First-principles data

With r²SCAN, we obtain for antifluorite Rb$_{2}$S an energy required to separate the solid into free neutral atoms of 2.69 eV/atom. In the lab, it shows a cohesive energy of 2.75 eV per atom (heats of formation).
With HISS, we obtain for MgO (Fm-3m) (on the r2SCAN structure) a calculated minimum direct energy gap of 7.80 eV. In the lab, it shows a band gap of 7.8 eV (rock-salt, approximate).
Calculations on triclinic K$_{2}$Au$_{2}$SnS$_{4}$ (P-1, #2) with r²SCAN yield a lattice parameter b of 8.258 Å, a c of 9.183 Å, a unit cell angle ∠(b, c) of 72.21 deg and a ∠(a, c) of 82.59 deg.
With r²SCAN0, we obtain for alpha-SbO$_{2}$ a volume of 13 A^3/atom. As measured, it has a volume of 12.83 Å³/atom (diffraction).